Calculated properties

[r²SCAN] In3Ga2Al3P8 (indium gallium aluminum phosphide) (space group Cm, #8), -0.75% (001) biaxial strain: atomic volume = 22.0 Å3/atom
[PBE+D3(BJ)] HfZrTiTe6 (hafnium zirconium titanium telluride) (space group P3m1, #156), -1.5% (0001) biaxial strain: lattice parameter a = 3.758 Å, unit-cell edge length c = 19.62 Å, volumetric mass density = 7.493 g/cm³, mean distance to the closest neighbouring atom = 2.827 Å, shortest Hf–X distance (X in the first shell) = 2.851 Å, first-shell Hf bond distance (max.) = 2.852 Å
[GFN1-xTB (tight binding)] Ge (space group Ia-3, #206), under 2.5 GPa pressure: atomic volume = 21.8 Å3/atom [lab value: Ge (Fd-3m) at ambient pressure: volume = 22.64 Å³/atom (298 K, diffraction)]
[PBEsol] CdHgSSe (space group R3m, #160) (remark: without LO-TO splitting): highest Γ-point phonon frequency = 249 cm-1